{"compound": "trigonal Zn6S4SeTe", "space_group": "P3m1", "method": "DFT-PBEsol", "lattice constant a [Å]": 3.902, "lattice constant c [Å]": 19.18}
{"compound": "monoclinic In6Au3CuCo2", "space_group": "P2/m", "method": "SevenNet-0 (machine-learned potential)", "G_Hill [GPa]": 17.12, "aggregate Young's modulus Y (VRH) [GPa]": 48.10, "Γ-point frequency of the computational cell's topmost phonon branch [cm-1]": 200.3, "E_mix (ref. CoAuIn2 and CuAuIn2, both Cmmm) [meV per atom]": -2.049, "Poisson's ratio (Hill)": 0.404, "longitudinal sound speed in the polycrystalline material [km/s]": 3.308}
{"compound": "SnTiSe3S", "system": "2D form", "method": "DFT-HSE06", "theoretical bandgap [eV]": 0.0}
{"compound": "SnGeSi", "space_group": "Cm", "system": "(010) surface, 4.2 Å film, hydrogen-capped", "method": "revPBE+D3(BJ)", "electron affinity (EA) [eV]": 3.0}
{"compound": "(100)-oriented monoclinic Al2Cu3 surface", "space_group": "C2/m", "system": "film thickness 7.1 Å", "method": "DFT-PBE", "DOS near EF (about ±0.2 eV) [states/eV per atom]": 0.344}
{"compound": "tetragonal ordered FeS0.5Se0.5", "space_group": "P4mm", "system": "2D form, 3 monolayers", "method": "DFT (LDA)", "remark": "doubtful", "work function Φ [eV]": 4.6}
{"compound": "cubic Sc4C3N", "space_group": "Pm-3m", "method": "r2SCAN+D3(BJ)", "bulk modulus B0 [GPa]": 175}
{"compound": "orthorhombic ordered Si0.5Ge0.5", "space_group": "Cmc21", "system": "substitutional Ga on the Si site, +2.4% equibiaxial strain parallel to (10-10), Ga doping level 25%", "method": "DFT-PBEsol", "theoretical energy gap between occupied and unoccupied states [eV]": 0.000}
{"compound": "orthorhombic VTiO4", "space_group": "Cmmm", "method": "DFT-r2SCAN", "DOS near EF (about ±0.2 eV) [states/eV per atom]": 0.447, "spin polarization near the Fermi level [%]": 100, "largest local spin magnetic moment μ_spin [μB]": 1.015}
{"compound": "MgIn", "space_group": "Cmmm", "system": "under -2% of biaxial strain in the (110) plane ({100} on the underlying cubic axes)", "method": "DFT-PBE", "lattice constant a [Å]": 4.516, "cell length b [Å]": 4.725, "lattice constant c [Å]": 4.343}
{"compound": "(010)-oriented orthorhombic Si3GeSn2 surface", "space_group": "Imm2", "system": "hydrogen-terminated film, 8.3 Å thick", "method": "DFT-PBE", "electron affinity (EA) [eV]": 3.7}
{"compound": "orthorhombic vanadium disilicide (VSi2)", "space_group": "Fddd", "system": "(001) surface, film thickness 10.4 Å", "method": "DFT (LDA)", "avg. NN distance rNN [Å]": 2.428, "distance between the top and bottom atomic planes of the slab [Å]": 8.463, "closest atom–atom distance [Å]": 2.376}
{"compound": "Y2LuScTa4O16", "space_group": "C2", "method": "MACE-MPA-0 (machine-learned potential)", "bulk modulus B0 [GPa]": 157}
{"compound": "orthorhombic niobium(V) oxide (Nb2O5)", "space_group": "Pmmn", "system": "(010) surface, film thickness 19.3 Å", "method": "MACE-MPA-0 (machine-learned potential)", "surface energy γ [J/m2]": 0.7}
{"compound": "orthorhombic Al6TaTi", "space_group": "Cmmm", "method": "DFT-r2SCAN", "DOS near EF (about ±0.4 eV) [states/eV per atom]": 0.291}
{"compound": "rhombohedral Sb2SeTe2", "space_group": "R3m", "method": "PBE+D3(BJ)", "mean atomic volume [Å³ per atom]": 30, "measured": "Sb2SeTe2 (R-3m): volume = 30.32 Å³/atom (302 K, diffraction)"}